First-principles data

At the DFT (r2SCAN) level, Cr4InTe8 [F-43m] (spins parallel) shows an electronic DOS in a window of about ±0.4 eV centered on the Fermi energy of 0.308 states/eV per atom, a spin polarization ratio near the Fermi energy of 39.44 % and a largest local magnetic moment (spin contribution) of 3.020 μ_B.
According to DFT (PBEsol), Ti3Co2Cu2 [I4/mmm] (at 6 GPa) has a lattice constant a of 2.949 Å, a length of lattice vector c of 20.00 Å, a density ρ of 7.418 g/cm³, an average nearest-neighbor distance of 2.496 Å, a minimum distance from Co to its nearest neighbors of 2.472 Å and a longest Co bond length in the first coordination shell of 2.949 Å.
At the DFT (r2SCAN) level, cubic Mo₃Rh [Pm3̄n, No. 223] shows a lattice constant a of 4.960 Å, a density ρ of 10.63 g/cm³, an average nearest-neighbor distance of 2.553 Å, a minimum distance from Rh to its nearest neighbors of 2.773 Å and a longest Rh bond length in the first coordination shell of 2.773 Å.
At the TM level, orthorhombic La₂CuO₄ shows an electronic DOS in a window of about ±0.4 eV centered on the Fermi energy of 0.149 states/eV per atom.
According to DFT (PBEsol), CaInBr6 [Fm-3m] has a νH of 0.375.
At the DFT (PBEsol) level, FeNiAs [P-62m] (spins 120° order) shows an average nearest-neighbor distance of 2.313 Å.
According to SevenNet-0 (machine-learned potential), tetragonal Hf₄MoGa [P4/mcc, No. 124] (remark: without LO-TO splitting) has a highest optical phonon frequency at Γ of 246 cm⁻¹.
According to HISS, Ti9Mn3CN2 [P-3m1] has a net magnetization of 0.51 μB per atom.
According to DFT (PBEsol), orthorhombic ScRhSi [Pnma, No. 62] has an electronic DOS in a window of about ±0.4 eV centered on the Fermi energy of 0.481 states/eV per atom.
At the DFT (PBEsol) level, monoclinic ZrTiW₂C₃ [Cm, No. 8] shows a formation enthalpy of -0.56 eV/atom.
At the RPA@r2SCAN level, trigonal Ca₂ZnS₃ [P3̄m1, No. 164] (remark: doubtful: it includes the strain energy of another functional's geometry) shows a formation enthalpy of -1.90 eV/atom.
At the DFT (PBEsol) level, Zr2TaMn3 [P4/mmm] (+0.8% uniaxial strain along [001]) shows a lattice constant a of 3.090 Å, a length of lattice vector c of 9.426 Å, a density ρ of 9.747 g/cm³, an average nearest-neighbor distance of 2.667 Å, a minimum distance from Zr to its nearest neighbors of 2.704 Å and a longest Zr bond length in the first coordination shell of 2.742 Å.
At the DFT (r2SCAN) level, tetragonal Sr₂NiSO₆ [I4/m, No. 87] shows a volume of 10.7 Å³ per atom.
At the DFT (PBEsol) level, rhombohedral CoAg [R3̄m, No. 166] ((0001) in-plane biaxial strain of +1.6%) shows an electronic DOS in a window of about ±0.2 eV centered on the Fermi energy of 1.183 states/eV per atom, a ⟨vF⟩ of 3.114 10⁵ m/s, a spin polarization ratio near the Fermi energy of -75.19 %, a largest local magnetic moment (spin contribution) of 1.767 μ_B, a MAE per atom (> 0 for easy axis) of -0.085 meV per atom and a magneto-crystalline anisotropy energy (MAE) per volume (positive values favour an easy axis) of -0.975 MJ/m³.
According to MACE-MPA-0 (machine-learned potential), monoclinic V₃Hf₂Ta₃C₈ [P2/m, No. 10] has a B0 of 316 GPa.
At the HSE06+D3 level, orthorhombic CS₂ [Cmce, No. 64] (remark: without LO-TO splitting) shows a highest optical phonon frequency at Γ of 1593 cm⁻¹. Experiment gives it a highest zone-centre phonon of 1530 cm⁻¹ (ATR infrared).
At the hybrid DFT (HSE06) level, PdNi3Sn3 [Cm] shows a calculated E_gap of 0.00 eV.
According to HSE12s, TiIrSi [Pnma] has a calculated E_gap of 0.00 eV.
At the PBE0 level, rhombohedral MgTiO₃ [R32, No. 155] (R32 ordering, 12% unlike pairs) shows a calculated E_gap of 3.11 eV. As measured, MgTiO3 (geikielite, R-3) has a band gap of 3.7 eV.
At the DFT (PBEsol) level, rhombohedral GdNiO₂ [R3̄m, No. 166] shows a formation enthalpy of -2.20 eV/atom.
At the hybrid DFT (HSE06) level, orthorhombic Ti₂NbSb [Ama2, No. 40] ((001) in-plane biaxial strain of -0.75%) shows an electronic DOS in a window of about ±0.2 eV centered on the Fermi energy of 0.843 states/eV per atom.
According to SevenNet-l3i5 (machine-learned potential), hexagonal Zr₄GaCdC₂ [P6̄m2, No. 187] (remark: without LO-TO splitting) has a highest optical phonon frequency at Γ of 477 cm⁻¹.
At the DD-r2SCANH level, ScGaCl6 [C2] shows a calculated E_gap of 6.24 eV.
At the DFT (PBEsol) level, ScTi2N3 [P-3m1] shows a C33 of 503.6 GPa, a C44 of 206.4 GPa, a νH of 0.214, a longitudinal acoustic velocity (polycrystalline average) of 10.08 km s⁻¹, a polycrystalline transverse sound velocity of 6.082 km s⁻¹ and a ΘD (elastic) of 935.2 K.